Computed values

When As substituting for S (site 2 of 2) in Pb4S3Te [Cmmm] (1 in 12) is calculated with DFT-HSE06, the calculated largest spacing between adjacent energy levels near the Fermi level is 0.319 eV and the calculated occupied-unoccupied gap is 0.000 eV. When Cd3HgZn2Te6 [P1] is calculated with DFT-r2SCAN, the calculated largest spacing between adjacent energy levels near the Fermi level is 0.899 eV and the calculated occupied-unoccupied gap is 0.899 eV. When Ga_{Zn} (site 1 of 2) in β-ZnP2 (1 of 8 replaced) is calculated with DFT-HSE06, the calculated largest spacing between adjacent energy levels near the Fermi level is 1.307 eV and the calculated occupied-unoccupied gap is 0.000 eV. Measurements on undoped ZnP2 (black modification (type 2), P21/c) find a band gap of 1.6 eV (single crystal, 2 K, from D exciton series, E perpendicular to c). We ran DFT (LDA) on Sb_{Cd} (site 2 of 2) in AgCd2InS4 [Cm] (1 of 8 replaced) and found that its calculated largest spacing between adjacent energy levels near the Fermi level is 0.410 eV and its calculated occupied-unoccupied gap is 0.000 eV. We ran DFT-PBEsol on Be_{Te}^{×} in BeZnTe2 [P-4m2] (32 atoms per supercell) (remark: doubtful: the moment doesn't fit the electron count, so bands are partly filled on this k-mesh) and found that its calculated largest spacing between adjacent energy levels near the Fermi level is 0.203 eV and its calculated occupied-unoccupied gap is 0.000 eV. When Hg substituting for Na in Na2ZnSn2S6 [Fdd2] (1 in 8) is calculated with DD-RSH-CAM, the calculated largest spacing between adjacent energy levels near the Fermi level is 1.604 eV, the calculated occupied-unoccupied gap is 1.288 eV, the total spin moment ms of the cell is 1 μB and the maximum atom-resolved spin moment is 0.349 μB. In the lab, undoped Na2ZnSn2S6 (orthorhombic, Fdd2) shows a band gap of 2.71 eV. We ran optB88-vdW on Hf4ZrS10 [P-3m1] and found that its calculated largest spacing between adjacent energy levels near the Fermi level is 0.936 eV and its calculated occupied-unoccupied gap is 0.936 eV. When seligmannite CuPbAsS3 is calculated with r2SCAN+rVV10, the calculated largest spacing between adjacent energy levels near the Fermi level is 1.024 eV and the calculated occupied-unoccupied gap is 1.024 eV. When CuPbAsS3 (Pmn21) is measured, the band gap is 1.31 eV (orthorhombic). We ran HLE16 on Sb_{Te} (site 1 of 2) in Pb5SSe2Te2 [Fmm2] (1 of 6 replaced) and found that its calculated largest spacing between adjacent energy levels near the Fermi level is 0.953 eV and its calculated occupied-unoccupied gap is 0.000 eV. We ran DFT-HSE06 on Sb_{Cu} in delafossite CuAlO2 [R-3m] (1 of 13 replaced) and found that its calculated largest spacing between adjacent energy levels near the Fermi level is 1.198 eV, its calculated occupied-unoccupied gap is 1.161 eV, its total spin moment ms of the cell is 2 μB and its maximum atom-resolved spin moment is 0.219 μB. When Si substituting for P in GaAl2PSb2 [Cm] (1 in 6) is calculated with DFT-HSE06, the calculated largest spacing between adjacent energy levels near the Fermi level is 1.250 eV and the calculated occupied-unoccupied gap is 0.000 eV. When I_{S} (site 1 of 3) in In2Ga2S3Te [P3m1] (1 of 12 replaced) is calculated with r2SCAN+D3(BJ) (remark: doubtful), the calculated largest spacing between adjacent energy levels near the Fermi level is 0.573 eV. When SrTa2O6 [P4/mmm] is calculated with HISS, the calculated largest spacing between adjacent energy levels near the Fermi level is 4.457 eV and the calculated occupied-unoccupied gap is 4.457 eV. Experiment gives SrTa2O6 (orthorhombic, Pnma) a band gap of 4.4 eV. We ran DD-RSH-CAM on Fe_{Mn} in MnSnF6 [P-1] (1 of 4 replaced) and found that its calculated largest spacing between adjacent energy levels near the Fermi level is 6.393 eV, its calculated occupied-unoccupied gap is 6.393 eV, its total spin moment ms of the cell is 1 μB and its maximum atom-resolved spin moment is 4.569 μB. When WMo3S3Se5 [Cm] is calculated with PBEsol0, the calculated largest spacing between adjacent energy levels near the Fermi level is 2.070 eV and the calculated occupied-unoccupied gap is 2.070 eV. When v_{Se}^{×} (site 1 of 3) in ZnGa2SSe3 [P1] (35 atoms per supercell) is calculated with vdW-DF, the calculated largest spacing between adjacent energy levels near the Fermi level is 1.794 eV and the calculated occupied-unoccupied gap is 1.794 eV. When BiInS3 [Pnma] is calculated with evGW0@r2SCAN, the calculated largest spacing between adjacent energy levels near the Fermi level is 2.285 eV and the calculated occupied-unoccupied gap is 2.285 eV. As measured, BiInS3 (Pnma) has a band gap of 1.3 eV (film, 500 nm, optical absorption). We ran DFT-HSE06 on H4Mn2P2SO9 [P1] (far pair) (remark: not the ground state; doubtful) and found that its calculated largest spacing between adjacent energy levels near the Fermi level is 2.169 eV. We ran HISS on Se_{S} (site 6 of 6) in MgPb3Sn2S6 [P3m1] (1 of 18 replaced) (remark: doubtful: the cells may differ in a second way, such as a distortion that only some of them made, so their differences needn't come from the stated change) and found that its calculated largest spacing between adjacent energy levels near the Fermi level is 1.311 eV and its calculated occupied-unoccupied gap is 1.311 eV. We ran DFT-HSE06 on Ga5Al2As3Sb4 [Imm2] and found that its calculated largest spacing between adjacent energy levels near the Fermi level is 0.702 eV and its calculated occupied-unoccupied gap is 0.702 eV. We ran r2SCAN50 on S_{Se} (next to 4 Zn) in CdZn3Se4 [P-4m2] (1 of 16 replaced) and found that its calculated largest spacing between adjacent energy levels near the Fermi level is 4.658 eV and its calculated occupied-unoccupied gap is 4.658 eV. As measured, CdZn3Se4 (alloy, F-43m) has a band gap of 2.46 eV (film, 15 K, photoluminescence). We ran DD-r2SCANH on P substituting for Ni in BaNiO3 [P63mc] (25% P) and found that its calculated largest spacing between adjacent energy levels near the Fermi level is 1.480 eV, its total spin moment ms of the cell is 1 μB and its maximum atom-resolved spin moment is 1.059 μB. We ran HSEsol on P substituting for C (next to 3 H) in H6NC2OCl [P21/m] (1 in 8) and found that its calculated largest spacing between adjacent energy levels near the Fermi level is 3.159 eV, its calculated occupied-unoccupied gap is 2.027 eV, its total spin moment ms of the cell is 1 μB and its maximum atom-resolved spin moment is 0.235 μB. When corundum-type In2S3 is calculated with HISS, the calculated largest spacing between adjacent energy levels near the Fermi level is 2.061 eV and the calculated occupied-unoccupied gap is 2.061 eV. In experiments on In2S3 (β, I41/amd), the band gap is 2.0 eV (direct). When a neutral H interstitial in In2Al3P4Sb [Cm] (30-atom cell) is calculated with DFT-HSE06, the calculated largest spacing between adjacent energy levels near the Fermi level is 1.368 eV and the calculated occupied-unoccupied gap is 0.000 eV. We ran DFT-HSE06 on Ag2ZnGeTe4 [I-4] (remark: doubtful) and found that its calculated largest spacing between adjacent energy levels near the Fermi level is 0.915 eV. We ran DD-r2SCANH on a vanadium dopant on a Si site (site 1 of 2) in SiO2 [C2/c] (doped with 16.7% vanadium) and found that its calculated largest spacing between adjacent energy levels near the Fermi level is 6.750 eV, its calculated occupied-unoccupied gap is 6.750 eV, its total spin moment ms of the cell is 1 μB and its maximum atom-resolved spin moment is 0.950 μB. In experiments on undoped SiO2 (phase not stated), the band gap is 9.0 eV (indirect). When S_{As} (site 1 of 2) in B4PAs2Sb [Cm] (1 of 12 replaced) is calculated with DFT-PBEsol, the calculated largest spacing between adjacent energy levels near the Fermi level is 0.617 eV and the calculated occupied-unoccupied gap is 0.000 eV. We ran DD-RSH-CAM on LiLuC2O6 [R-3] and found that its calculated largest spacing between adjacent energy levels near the Fermi level is 9.466 eV and its calculated occupied-unoccupied gap is 9.466 eV. We ran SCAN0 on Y6UO12 [R-3] and found that its calculated largest spacing between adjacent energy levels near the Fermi level is 4.798 eV and its calculated occupied-unoccupied gap is 4.798 eV. We ran DFT-HSE06 on Tl_{In} (site 2 of 2) in YSc2In3Te6 [C2/m] (1 of 9 replaced) and found that its calculated largest spacing between adjacent energy levels near the Fermi level is 0.289 eV and its calculated occupied-unoccupied gap is 0.289 eV. When v_{O}^{×} (3-fold site) in H8CdCuO4Cl4 [P-1] (36 atoms per supercell) is calculated with vdW-DF-cx, the calculated largest spacing between adjacent energy levels near the Fermi level is 2.708 eV and the calculated occupied-unoccupied gap is 0.420 eV.